Simulation summary

With PET-OMAD-S (machine-learned potential), we obtain for Ga₂AsPS₆Se₂ (P1) an atomic volume of 23.4 Å³ per atom.
Calculations on AuAgIn₃Sn (Pmm2) (under 4.5 GPa pressure) with PBEsol yield an atomic volume of 22.4 Å³ per atom.
With PET-OMat-S (machine-learned potential), we obtain for K₂PbSnSb₂ (P3m1) an atomic volume of 38.8 Å³ per atom.
Calculations on MnAl₂ (P6/mmm) with TM (remark: not the ground state) yield an atomic volume of 13.4 Å³ per atom.
Calculations on ScYN₂ (Pmmn) with PET-OMat-S (machine-learned potential) yield an atomic volume of 13.1 Å³ per atom.
With r2SCAN, we obtain for KPS₂ (P3̄m1) an atomic volume of 21.4 Å³ per atom.
Calculations on cinnabar-type HgSe (+3% (112̄0) biaxial strain) with r2SCAN+D3(BJ) yield an atomic volume of 27.5 Å³ per atom. In the lab, unstrained HgSe (F-43m) shows a volume of 27.98 Å³/atom (diffraction).
Calculations on CdHg₅Te₆ (P3m1) (-0.8% [0001] uniaxial strain) with PBEsol yield an atomic volume of 34.3 Å³ per atom.
Calculations on MgSiO3 post-perovskite (Cmcm) with rSCAN yield an atomic volume of 8.1 Å³ per atom. When MgSiO3 (Pbca) is measured, the volume is 10.42 Å³/atom (diffraction).
Calculations on Pb₅Se₃Te₂ (Immm) (under 4 GPa pressure) with r2SCAN yield an atomic volume of 29.4 Å³ per atom.
With PBEsol, we obtain for Mg6AlIn (P4/mmm) an atomic volume of 21.4 Å³ per atom.
Calculations on CsRbKSb (F4̄3m) with PBEsol yield an atomic volume of 40.4 Å³ per atom.
With PBEsol, we obtain for Na₂CsNbO₄ (I4̄2m) an atomic volume of 17.7 Å³ per atom.
With r2SCAN, we obtain for Ba₂LiAuAs₂ (P6̄m2) (-1% (101̄0) biaxial strain) an atomic volume of 27.0 Å³ per atom.
Calculations on Ba₄PI₂Br₃ (Cm) with PET-OMat-S (machine-learned potential) yield an atomic volume of 45.6 Å³ per atom.
With r2SCAN, we obtain for CaCuPtSi₂ (I4̄m2) an atomic volume of 16.7 Å³ per atom.
With HSE06, we obtain for Mg₃Te₂Cl₂ (I2₁3) an atomic volume of 25.2 Å³ per atom.
With PBEsol, we obtain for In₃AlP₂As₂ (R3m) an atomic volume of 25.4 Å³ per atom.
With PET-OMAD-S (machine-learned potential), we obtain for RbScO₂ (P6₃/mmc) an atomic volume of 14.3 Å³ per atom. In the lab, it shows a volume of 14.63 Å³/atom (diffraction).
Calculations on YPt3P (P4mm) with MS-PBEl yield an atomic volume of 17.1 Å³ per atom.
With r2SCAN, we obtain for Hf2S (P63/mmc) (-1.2% uniaxial strain along [11-20]) an atomic volume of 19.3 Å³ per atom.
Calculations on La₆As₃P (Cm) with HSE06 yield an atomic volume of 33.4 Å³ per atom.
Calculations on MgNbZnNi (F4̄3m) with r2SCAN yield an atomic volume of 14.9 Å³ per atom.
Calculations on In₂AlGaS₂TeSe (Pm) with LDA yield an atomic volume of 23.5 Å³ per atom.
With PBEsol, we obtain for GaBAsSb (Pmm2) an atomic volume of 20.2 Å³ per atom.
Calculations on WO₃ (Im3̄) with HISS (remark: doubtful) yield an atomic volume of 13.3 Å³ per atom. Measurements on WO3 (P21/c) find a volume of 13.22 Å³/atom (diffraction).
With PET-OMat-S (machine-learned potential), we obtain for defect chalcopyrite MnGa₂Se₄ (-1.2% (001) biaxial strain) an atomic volume of 25.5 Å³ per atom. In experiments on unstrained MnGa2Se4 (I-4), the volume is 24.76 Å³/atom (diffraction).
Calculations on Ag2SnBr6 (R-3) (at 4 GPa) with vdW-DF3-opt1 yield an atomic volume of 24.4 Å³ per atom.
Calculations on SnSb2S2Te2 (R3m) with rVV10 yield an atomic volume of 29.5 Å³ per atom.
Calculations on MoSi2-type Ti2Pd (I4/mmm) with r2SCAN+SOC yield an atomic volume of 15.9 Å³ per atom. Measurements on it find a volume of 16.00 Å³/atom (diffraction).
With PBEsol, we obtain for BaPbNb₂O₆ (Fm3̄m) (under 7.5 GPa pressure) an atomic volume of 12.9 Å³ per atom.
Calculations on AuB (P4/nmm) with rSCAN yield an atomic volume of 12.5 Å³ per atom.